Calculated properties

When Al2GaP3Ge3S3 (P31m) is calculated with r2SCAN+D3(BJ), the orientationally averaged effective hole mass (harmonic average) is 0.429 m_e, the highest phonon frequency at q = 0 for the cell used in the calculation is 441.5 cm^-1 and the excess enthalpy over a mechanical mixture of P3m1 AlPGeS and P3m1 GaPGeS is -3.030 meV/atom.
When GaAl3P3Sb (P3m1) is calculated with r2SCAN meta-GGA (remark: without LO-TO splitting), the highest-frequency Γ mode without LO–TO splitting is 453 cm^-1.
When β-tellurium(VI) oxide (ε_biax = -1.2% in the (0001) plane) is calculated with LAK, the computed band gap is 2.1 eV. In experiments on unstrained TeO3 (VF3-type rhombohedral (phase I, beta-TeO3), R-3c), the band gap is 3.25 eV (powder).
When Ti2CoAl (F-43m) is calculated with DFT (PBEsol), the mean atomic volume is 14 Å3/atom.